Calculated properties

## SrO [P63/mmc], started as P63/mmc
rigid-ion Morse (force field) results
atomic volume: 21.0 Å^3/atom
experimental value: SrO (Fm-3m): volume 17.01 Å³/atom (diffraction)

## HfTi₃Si₄ [Pmmm]
DFT-r2SCAN results
cell length a: 3.701 Å
lattice constant b: 4.288 Å
unit cell dimension c: 7.642 Å
volumetric mass density: 5.948 g cm⁻³
average distance from each atom to its closest neighbor: 2.642 Å
shortest center-to-vertex distance in the Hf coordination polyhedron: 2.706 Å

## NiCu₇ [Cmmm]
DFT-PBE results
longest Ni bond length in the first coordination shell: 2.569 Å

## Sc₃AlO₆ [Cm]
DFT-PBE results
volumetric mass density: 3.704 g cm⁻³
average distance from each atom to its closest neighbor: 1.979 Å
cell length a: 11.43 Å
lattice constant b: 3.108 Å
unit cell dimension c: 6.761 Å
β angle of the conventional unit cell: 105.8 deg

## Ba₂YPaO₆ [Fm3̄m], P = 2.5 GPa
DFT-r2SCAN results
atomic volume: 16.7 Å^3/atom

## Na₂Nb₂O₃S₃ [R3]
PW91 results
theoretical minimum direct energy gap: 1.332 eV

## Ba₃SiSe [P3m1]
vdW-DF-cx results
directional harmonic mean hole mass ⟨1/mh*⟩⁻¹: 0.603 m0

## Ga₅AlP₆ [P3m1], ε = +1% along [11̄00], all other strain components zero
GFN1-xTB (tight binding) results
total energy per atom referenced to zero strain: 0.853 meV/atom
uniaxial stress (+ tensile, − compressive): 1.214 GPa

## CrZrCN [P4/mmm]
DFT-PBEsol results
compression modulus: 243 GPa

## In₂GaAlS₆ [P6̄m2]
DFT-PBE results
electron effective mass: 0.10 m0

## Ga₇As₆Sb [R3m]
DFT-r2SCAN results
remark: doubtful: it includes the strain energy of another functional's geometry
formation enthalpy: -0.40 eV per atom

## PdZn [R-3m]
DFT (LDA) results
atomic volume: 13.8 Å^3/atom
experimental value: PdZn (P4/mmm): volume 14.06 Å³/atom (diffraction)